DFT results

We ran DFT-LDA on a 2D slab of BiSb3SeTe5 (Cm) (3 ML) (remark: doubtful) and found that its E_vac − E_VBM is 4.77 eV.
We ran HSEsol on an ordered In0.5Ga0.5S(100) slab (Pmn2_1) (film 5.7 angstroms in thickness) and found that its E_vac − E_VBM is 6.29 eV.
We ran DFT (PBEsol) on a 2D slab of InTe (indium(II) telluride) (P-6m2) (3 ML) and found that its E_vac − E_VBM is 4.86 eV.
We ran r2SCAN meta-GGA on a Cd6S3TeSe2(10-10) slab (P31m) (film 19.5 angstroms in thickness) and found that its E_vac − E_VBM is 5.87 eV.
We ran optB88-vdW on a sheet of HfZrSnSe5S and found that its E_vac − E_VBM is 6.02 eV.
When an orthorhombic-I hafnium dioxide(001) slab (Pbca) (film 15.1 angstroms in thickness) is calculated with vdW-DF-C09, the E_vac − E_VBM is 7.18 eV.
We ran DFT (PBE) on a NaCl-type baria(001) slab (film 14.0 angstroms in thickness) and found that its E_vac − E_VBM is 3.10 eV. As measured, BaO (Fm-3m) has an ionisation energy of 5 eV (photoemission threshold).
We ran revPBE+D3(BJ) on the (11-20) surface of InGaN2 (P3m1) (6.7 Å film) and found that its E_vac − E_VBM is 5.31 eV.
We ran rSCAN on a 2D slab of orthorhombic germanium(II) selenide (2 ML) and found that its E_vac − E_VBM is 4.74 eV. When GeSe (orthorhombic (GeS-type, Pnma)) is measured, the ionisation energy is 5.47 eV (photoemission).
When a SnGeSi4(010) slab (Cm) (H-terminated 6.0 Å slab) is calculated with WC, the E_vac − E_VBM is 4.76 eV.
We ran r2SCAN meta-GGA on a Li4PH(001) slab (I4_1/a) (film 9.0 angstroms in thickness) and found that its E_vac − E_VBM is 3.49 eV.
When the (0001) surface of alpha-quartz GeO2 (P3221) (7.7 Å film) is calculated with RPBE, the E_vac − E_VBM is 7.96 eV.
We ran revTPSS on a MgScGaO4(11-20) slab (R3m) (film 4.9 angstroms in thickness) and found that its E_vac − E_VBM is 5.49 eV.
When an ordered In0.2Ga0.8P(11-20) slab (R3m) (film 5.9 angstroms in thickness) is calculated with LAK, the E_vac − E_VBM is 5.69 eV.
When a 2D slab of Pb2SeSO6 is calculated with DFT (PBE) (remark: doubtful), the E_vac − E_VBM is 5.78 eV.
When a rock-salt magnesium monoxide(001) slab (film 8.3 angstroms in thickness) is calculated with PW91, the E_vac − E_VBM is 5.28 eV. Experiment gives MgO (Fm-3m) an ionisation energy of 6.7 eV (MIES).
We ran DFT (PBEsol) on a corundum-type indium sulphide(0001) slab (film 11.7 angstroms in thickness) and found that its E_vac − E_VBM is 6.76 eV.
We ran DFT-LDA on an InGa2Al2As5(010) slab (Imm2) (film 8.1 angstroms in thickness) and found that its E_vac − E_VBM is 5.24 eV.
When the (11-20) surface of CuPt-ordered GaAlAs2 (R3m) (10.1 Å film) is calculated with DFT (PBEsol), the E_vac − E_VBM is 5.16 eV.
We ran HSE03 on a N-melilite La2Si3N4O3(100) slab (film 3.9 angstroms in thickness) and found that its E_vac − E_VBM is 5.10 eV.
When a BaAg2SnS4(010) slab (I222) (film 7.1 angstroms in thickness) is calculated with r2SCAN+rVV10, the E_vac − E_VBM is 5.94 eV.
We ran r2SCAN+rVV10 on a 2D slab of MoSeS (molybdenum sulfoselenide) (C2/m) (2 ML) and found that its E_vac − E_VBM is 5.46 eV.
We ran DFT (PBEsol) on a GaNO4(100) slab (I-4) (film 4.5 angstroms in thickness) and found that its E_vac − E_VBM is 7.78 eV.
We ran r2SCAN meta-GGA on the (010) surface of Al2AsN (Cm) (3.6 Å film) and found that its E_vac − E_VBM is 5.78 eV.
When a (010) slab of Pb2O3 (dilead trioxide) (Cmcm) (film 11.1 angstroms in thickness) is calculated with DFT (PBEsol), the E_vac − E_VBM is 5.27 eV.
We ran DFT-LDA on an ordered Ge0.75Si0.25(100) slab (P-4m2) (H-terminated 9.9 Å slab) and found that its E_vac − E_VBM is 4.47 eV.
We ran revTPSS on an In2Ga2AlSb5(11-20) slab (R3m) (film 4.5 angstroms in thickness) and found that its E_vac − E_VBM is 4.94 eV.
When a (001) slab of FeAsS (iron arsenide sulfide) (P2_1/c) (film 5.2 angstroms in thickness) is calculated with PW91 (remark: doubtful), the E_vac − E_VBM is 4.66 eV.
We ran r2SCAN+D4 on an ordered AlP0.5As0.5(11-20) slab (R3m) (film 3.9 angstroms in thickness) and found that its E_vac − E_VBM is 6.09 eV.
When an orthorhombic indium(II) sulfide(001) slab (Pnnm) (film 5.9 angstroms in thickness) is calculated with DFT (PBEsol), the E_vac − E_VBM is 5.51 eV.
When a (110) slab of Mg2Si (dimagnesium silicide) (Fm-3m) (film 4.5 angstroms in thickness) is calculated with DFT (PBE), the E_vac − E_VBM is 3.79 eV.
We ran HSE06@PBE on the (010) surface of delta-CsPbI3 (Pnma) (4.8 Å film) and found that its E_vac − E_VBM is 6.48 eV. Measurements on CsPbI3 (orthorhombic perovskite, Pnma) find an ionisation energy of 6.25 eV (film, UPS with fitted band onset).